Calculated properties

With DFT-HSE06, we obtain for TiZrBa2O6 in Fm-3m, #225 an ion-clamped dielectric constant of 4.74, an index of refraction of 2.18, an optical birefringence of 0.000, a R (below Eg) of 0.137 and an optical polarizability of 18.2 Å³ per formula unit.
With DFT-HSE06, we obtain for Sc3MnMg2S8 in C2/m, #12 an ion-clamped dielectric constant of 6.47, an index of refraction of 2.54, an optical birefringence of 0.214, a R (below Eg) of 0.190 and an optical polarizability of 45.6 Å³ per formula unit.
When SeO2 (P42/mbc) is measured, the refractive index is 1.76 (at 589 nm) and the size of the birefringence is 0.03 (at 589 nm). With DFT-HSE06, we obtain for SeO2 (selenium dioxide) in P4_2/mbc, #135 an ion-clamped dielectric constant of 3.73, an index of refraction of 1.93, an optical birefringence of 0.213, a R (below Eg) of 0.101 and an optical polarizability of 4.94 Å³ per formula unit.
Calculations on Al3GaN4 in Pmn2_1, #31 with DFT-HSE06 yield an ion-clamped dielectric constant of 4.37, an index of refraction of 2.09, an optical birefringence of 0.039, a R (below Eg) of 0.125 and an optical polarizability of 10.8 Å³ per formula unit.
With DFT-r2SCAN, we obtain for TiIn2CaO6 in R3, #146 an ion-clamped dielectric constant of 4.55, an ionic dielectric constant of 12.4, an index of refraction of 2.13, an optical birefringence of 0.079, a R (below Eg) of 0.131 and an optical polarizability of 16.1 Å³ per formula unit.
Calculations on InGeS3 in P-31m, #162 with r2SCAN and r2SCAN+rVV10 yield an ion-clamped dielectric constant of 6.58, an ionic dielectric constant of 5.18, an index of refraction of 2.57, an optical birefringence of 0.540, a R (below Eg) of 0.193 and an optical polarizability of 17.5 Å³ per formula unit.
Calculations on Ca2SiSe4 in Pnma with r2SCAN and r2SCAN+rVV10 yield an ion-clamped dielectric constant of 4.72, an ionic dielectric constant of 3.43, an index of refraction of 2.17, an optical birefringence of 0.092, a R (below Eg) of 0.137 and an optical polarizability of 25.8 Å³ per formula unit.
With PBEsol+U, we obtain for quadruple perovskite Mn4Cu3CaO12 in Im-3, #204 an ion-clamped dielectric constant of 12.1, an ionic dielectric constant of 18.0, an index of refraction of 3.49, an optical birefringence of 0.000, a R (below Eg) of 0.307 and an optical polarizability of 35.2 Å³ per formula unit.
Calculations on Bi2Si3O9 in P6_3/m, #176 with DFT-r2SCAN yield an ion-clamped dielectric constant of 3.39, an ionic dielectric constant of 6.43, an index of refraction of 1.84, an optical birefringence of 0.054, a R (below Eg) of 0.088 and an optical polarizability of 20.4 Å³ per formula unit.
Calculations on Cd(H2PO2)2 (cadmium hypophosphite) in C2/c, #15 with DFT-HSE06 yield an ion-clamped dielectric constant of 2.66, an index of refraction of 1.63, an optical birefringence of 0.044, a R (below Eg) of 0.058 and an optical polarizability of 11.0 Å³ per formula unit.
With DFT-HSE06, we obtain for CaSc2ZrO6 in R3 an ion-clamped dielectric constant of 3.89, an index of refraction of 1.97, an optical birefringence of 0.059, a R (below Eg) of 0.107 and an optical polarizability of 14.6 Å³ per formula unit.
In the lab, AgGaS2 (I-42d) shows an electronic permittivity of 5.7 (optical reflectivity), a refractive index of 2.4 (chalcopyrite) and a size of the birefringence of 0.053 (single crystal, negative uniaxial). Calculations on tetragonal silver thiogallate with DFT-r2SCAN yield an ion-clamped dielectric constant of 6.25, an ionic dielectric constant of 2.78, an index of refraction of 2.50, an optical birefringence of 0.060, a R (below Eg) of 0.184 and an optical polarizability of 13.1 Å³ per formula unit.
With r2SCAN+U and PBEsol+U, we obtain for Ba7Ca2Mn3Cr2O20 in C2/m (remark: has imaginary modes) an ion-clamped dielectric constant of 4.74, an index of refraction of 2.18, an optical birefringence of 0.132, a R (below Eg) of 0.137, an optical polarizability of 66.9 Å³ per formula unit and a highest infrared-active longitudinal optical mode frequency of 933 1/cm.
Calculations on Ru2NaK3O8 in C2/c, #15 with r2SCAN and HSE06 yield an ion-clamped dielectric constant of 2.88, an index of refraction of 1.70, an optical birefringence of 0.023, a R (below Eg) of 0.067, an optical polarizability of 21.2 Å³ per formula unit and a highest infrared-active longitudinal optical mode frequency of 881 1/cm.
Calculations on Zr2Pt2AlBi in I-42d with DFT-HSE06 yield an ion-clamped dielectric constant of 16.4, an index of refraction of 4.04, an optical birefringence of 0.019, a R (below Eg) of 0.364 and an optical polarizability of 25.7 Å³ per formula unit.
Calculations on CsBrF in I4/mmm, #139 with DFT-HSE06 yield an ion-clamped dielectric constant of 2.73, an index of refraction of 1.65, an optical birefringence of 0.368, a R (below Eg) of 0.061 and an optical polarizability of 7.81 Å³ per formula unit.
With DFT-r2SCAN, we obtain for K3CoC6N6 in P2_1/c, #14 an ion-clamped dielectric constant of 2.43, an ionic dielectric constant of 3.02, an index of refraction of 1.56, an optical birefringence of 0.014, a R (below Eg) of 0.048 and an optical polarizability of 22.1 Å³ per formula unit.
Calculations on Zn2Ag2TeO6 in C2/m, #12 with DFT-HSE06 yield an ion-clamped dielectric constant of 3.72, an index of refraction of 1.93, an optical birefringence of 0.050, a R (below Eg) of 0.101 and an optical polarizability of 17.4 Å³ per formula unit.
Calculations on Cu2La2O5 in C2/m, #12 with r2SCAN and HSE06 yield an ion-clamped dielectric constant of 4.81, an ionic dielectric constant of 11.3, an index of refraction of 2.19, an optical birefringence of 0.471, a R (below Eg) of 0.140 and an optical polarizability of 16.9 Å³ per formula unit.
In the lab, LiInSe2 (Pna21) shows a refractive index of 2.2566 (single crystal, at 10000 nm, greatest principal value, as-grown crystal, n_Z). Calculations on β-NaFeO2-type lithium indium selenide with r2SCAN and r2SCAN+rVV10 yield an ion-clamped dielectric constant of 5.31, an ionic dielectric constant of 2.78, an index of refraction of 2.30, an optical birefringence of 0.044, a R (below Eg) of 0.156 and an optical polarizability of 14.6 Å³ per formula unit.
When BeF2 (amorphous) is measured, the refractive index is 1.275 (at 589 nm). With DFT-r2SCAN, we obtain for α-quartz beryllium fluoride an ion-clamped dielectric constant of 1.80, an ionic dielectric constant of 1.64, an index of refraction of 1.34, an optical birefringence of 0.003, a R (below Eg) of 0.021 and an optical polarizability of 1.64 Å³ per formula unit.
Calculations on Al4GaCuSe8 in P-42m, #111 with DFT-r2SCAN yield an ion-clamped dielectric constant of 6.22, an ionic dielectric constant of 2.63, an index of refraction of 2.49, an optical birefringence of 0.074, a R (below Eg) of 0.183 and an optical polarizability of 50.6 Å³ per formula unit.
Calculations on HfRbF5 in Cmce, #64 with DFT-r2SCAN yield an ion-clamped dielectric constant of 2.29, an ionic dielectric constant of 5.93, an index of refraction of 1.51, an optical birefringence of 0.018, a R (below Eg) of 0.042 and an optical polarizability of 7.49 Å³ per formula unit.
With DFT-r2SCAN, we obtain for BaP8 in P-1, #2 an ion-clamped dielectric constant of 9.88, an ionic dielectric constant of 2.54, an index of refraction of 3.14, an optical birefringence of 0.307, a R (below Eg) of 0.268 and an optical polarizability of 36.2 Å³ per formula unit.